Calculated properties

crystal  space group  system  observed  theory  calculated Eg (direct) [eV]
antifluorite Li2Te  -  -  -  HSE06  4.04
orthorhombic SiP  Cmc21  on the r2SCAN+rVV10 structure  band gap 1.71 eV  G0W0@HSE06  2.39